DFT (PBEsol) gives Mg1 O1 Y3 in R-3m a density of states within about 0.4 eV of the Fermi level of 0.740 states/eV per atom. DFT (PBEsol) predicts that Ir1 O4 Ti1 in I4_1md has a density of states within about 0.4 eV of the Fermi level of 0.429 states/eV per atom, a shear modulus (Hill average) of 85.93 GPa, a Young's modulus (Hill average) of 232.2 GPa, an elastic constant C11 of 495.0 GPa, an elastic constant C12 of 50.37 GPa and an elastic constant C13 of 228.1 GPa. DFT-LDA gives B incorporated on the N sublattice (site 2 of 2) in C3 N4 Ti7 in R-3m (25% B-doped) a density of states within about 0.4 eV of the Fermi level of 0.347 states/eV per atom. MS1 predicts that Hf1 Nb1 Ta1 in P3m1 has a density of states within about 0.4 eV of the Fermi level of 1.240 states/eV per atom. r²SCAN+rVV10 predicts that Hf1 N2 Ti1 Zr1 in Cm has a density of states within about 0.4 eV of the Fermi level of 0.410 states/eV per atom. r2SCAN meta-GGA gives Co3 Ge3 Si1 in Cm a density of states within about 0.4 eV of the Fermi level of 0.750 states/eV per atom. rMS-RPBEl predicts that Au2 Cu2 Pd1 in C2/m has a density of states within about 0.4 eV of the Fermi level of 0.341 states/eV per atom. In the lab, CoPt (P4/mmm) shows an ordered moment of 1.7 μB (for Co, on a powder). r2SCAN meta-GGA predicts that L10 CoPt in P4/mmm has a density of states within about 0.4 eV of the Fermi level of 0.831 states/eV per atom, a spin polarisation near the Fermi level of -64.24 % and a largest spin moment on one atom of 2.170 μB. DFT (PBEsol) predicts that a neutral C interstitial in Ba3Pt7Sn2 in C2/m (36-atom cell) has a density of states within about 0.4 eV of the Fermi level of 0.394 states/eV per atom. HLE17 predicts that a neutral Mg vacancy (7-fold site) in La2 Mg6 Si3 in P31m (calculated in a cell of 66 atoms) (remark: doubtful) has a density of states within about 0.4 eV of the Fermi level of 0.719 states/eV per atom. optB88-vdW predicts that a neutral interstitial Li atom in Mo1 Se8 Ta1 W2 in P-6m2 (calculated in a cell of 36 atoms) has a density of states within about 0.4 eV of the Fermi level of 0.361 states/eV per atom. rev-vdW-DF2 predicts that In1 La2 Rh2 in P4/mbm has a density of states within about 0.4 eV of the Fermi level of 0.655 states/eV per atom.